First-principles data

At the RPBE level, Pd$_{2}$Cu$_{2}$Zn$_{3}$Sn in R$\bar{3}$m (compare: mixture) shows a V$_{RPBE}$ of 15.44 Å^3/atom and an E$_{form}$ (GGA-RPBE) of -0.254 eV atom⁻¹.

At the RPBE level, Li$_{2}$CaF$_{4}$ in I4/mmm (compare: mixture) shows a V$_{RPBE}$ of 11.71 Å^3/atom and an E$_{form}$ (GGA-RPBE) of -3.224 eV atom⁻¹.

At the RPBE level, Cr$_{5}$B$_{3}$ in I4/mcm (compare: mixture) shows a V$_{RPBE}$ of 9.34 Å^3/atom and an E$_{form}$ (GGA-RPBE) of -0.401 eV atom⁻¹. In the lab, it shows a volume of 9.18 Å³/atom (diffraction) and a formation enthalpy of -248.9 kJ/mol (tetragonal, 298 K).

According to RPBE, MgAg4 in I4/m (compare: elements) has a V$_{RPBE}$ of 18.75 Å^3/atom and an E$_{form}$ (GGA-RPBE) of -0.126 eV atom⁻¹.